DFT results

formula; space group; case; experiment; functional; volume [Å³/atom]
monoclinic calcium cadmium silver sulfide CaCdAg₄S₄; C2/m; -; -; HSE06; 20.5
Sr2Sc3InO8; Cm; +1.5% biaxial strain in the (100) plane; -; r2SCAN+SOC; 13.0
monoclinic CdK₂Br₂Cl₂; C2/m; biaxial ε_∥ = -0.75%, (001) plane; -; PET-OMAD-S (machine-learned potential); 29.6
tetragonal intermetallic PdPtAgGa; I4/mmm; -; -; HISS; 15.3
tetragonal lithium barium thallium antimonide LiBaTlSb₂; I4̄m2; -; -; r2SCAN; 31.1
triclinic GeO₂; P1; -; GeO2 (P42/mnm): volume 9.26 Å³/atom (diffraction); PET-OMat-S (machine-learned potential); 20.1
rhombohedral francium bismuth bromide FrBiBr₆; R3̄; biaxial ε_∥ = +0.75%, (112̄0) plane; -; r2SCAN; 37.8
chalcopyrite GaCuS₂; -; -; volume 18.72 Å³/atom (diffraction); HSEsol; 18.3